Within PET-OMat-S (machine-learned potential), A15 AuTa₃ is found to have a volume per atom of 17.9 Å³/atom. Measurements on AuTa3 (Pm-3n) find a volume of 17.78 Å³/atom (diffraction).

orthorhombic BaSi₂ (-1% uniaxial deformation along [010]) was studied in CHGNet 0.3.0 (machine-learned potential), where its volume per atom equals 29.5 Å³/atom. In experiments on unstrained BaSi2 (Pnma), the volume is 29.03 Å³/atom (diffraction).

Au2ZrAl (P4/mmm) was studied in HISS, where its volume per atom equals 17.6 Å³/atom.

Within DFT-LDA, Hg2Mg2Se3Te (P-4m2) (+1.6% biaxial strain in the (100) plane) is found to have a volume per atom of 28.3 Å³/atom.

trigonal AlCu₂ (P-3m1) was studied in GGA-PBEsol, where its volume per atom equals 12.3 Å³/atom.

Within GGA-PBEsol, monoclinic Cu₂In₂MgSe₅ (Cm) is found to have a volume per atom of 24.5 Å³/atom.

Within DFT-LDA, tetragonal ordered Cd₀.₅Mg₀.₅Se (P4/mmm) is found to have a volume per atom of 20.7 Å³/atom.

monoclinic Al₂BNP₂ (Cm) was studied in GGA-PBEsol, where its volume per atom equals 13.8 Å³/atom.

InAl2B2N5 (Imm2) (-1.5% uniaxial strain along [001]) was studied in HSE, where its volume per atom equals 9.1 Å³/atom.

Within GGA-PBEsol, Al2Se3 (Cc) (+2% biaxial strain in the (001) plane) is found to have a volume per atom of 25.4 Å³/atom. When unstrained Al2Se3 (Cc) is measured, the volume is 24.63 Å³/atom (diffraction).

WSnSe3Te (P3m1) was studied in r2SCAN+rVV10, where its volume per atom equals 24.2 Å³/atom.

CsNaPH (P3m1) (at 3 GPa) was studied in r2SCAN+D4, where its volume per atom equals 23.6 Å³/atom.

Within PET-OMAD-S (machine-learned potential), trigonal N₂Zn₂Zr (P-3m1) is found to have a volume per atom of 12.3 Å³/atom.

Within rVV10, orthorhombic CuTe (+4.5% (001) biaxial strain) is found to have a volume per atom of 24.3 Å³/atom. In experiments on unstrained CuTe (Pmmn), the volume is 21.37 Å³/atom (diffraction).

Within vdW-DF3-opt2, orthorhombic Ag₂Se₃Si (Cmc2₁) is found to have a volume per atom of 24.6 Å³/atom.

Within AM05, hexagonal CuPt₂ (P6₃/mmc) is found to have a volume per atom of 13.9 Å³/atom.

Within MACE-MPA-0 (machine-learned potential), orthorhombic BaLu₄O₈Pb (Amm2) is found to have a volume per atom of 14.9 Å³/atom.

Within r²SCAN, Al5P2As2Sb (Imm2) is found to have a volume per atom of 23.1 Å³/atom.

tetragonal B₂CRh₂Y (I4/mmm) was studied in PET-OMat-S (machine-learned potential), where its volume per atom equals 12.4 Å³/atom.

Within MS2, cubic KPSr (F-43m) is found to have a volume per atom of 33.6 Å³/atom.

Within r2SCAN+D4, rhombohedral Al₂B₆Ga (R-3m) is found to have a volume per atom of 8.7 Å³/atom.

Within PET-OMAD-S (machine-learned potential), tetragonal Ag₂CdSiTe₄ (I-42m) is found to have a volume per atom of 30.7 Å³/atom.

CsK3H4 (I4/mmm) (+2.4% biaxial strain in the (001) plane) was studied in r²SCAN, where its volume per atom equals 26.6 Å³/atom.

rhombohedral AlBiO₆Zn₂ (R3) (-1% (11-20) biaxial strain) was studied in GGA-PBEsol, where its volume per atom equals 10.7 Å³/atom.

monoclinic I₂Se₂Zr (C2/m) (+2% (001) biaxial strain) was studied in DFT-LDA, where its volume per atom equals 31.8 Å³/atom.

rhombohedral BaI₆KRbSn (R3) was studied in HSE, where its volume per atom equals 50.7 Å³/atom.

tetragonal Ag₅Cu (P4/mmm) was studied in TM, where its volume per atom equals 15.9 Å³/atom.

orthorhombic GaInTe₃ (Cmc2₁) (+1.5% uniaxial deformation along [100]) was studied in r2SCAN+D3(BJ), where its volume per atom equals 32.4 Å³/atom.

monoclinic Br₂ClCs₃I₃K₃ (Cm) was studied in DFT-LDA, where its volume per atom equals 39.5 Å³/atom.

Within r²SCAN, tetragonal Ba₂Lu₂O₅ (P4/mmm) (-1.5% (001) biaxial strain) is found to have a volume per atom of 16.9 Å³/atom.

Within OFR2, Ru2B (Pnnm) is found to have a volume per atom of 11.6 Å³/atom.

Within DFT-LDA, cubic Na₃Sb (Fm-3m) (+0.75% (001) biaxial strain) is found to have a volume per atom of 24.4 Å³/atom. Experimentally, unstrained Na3Sb (P63/mmc) has a volume of 29.48 Å³/atom (diffraction).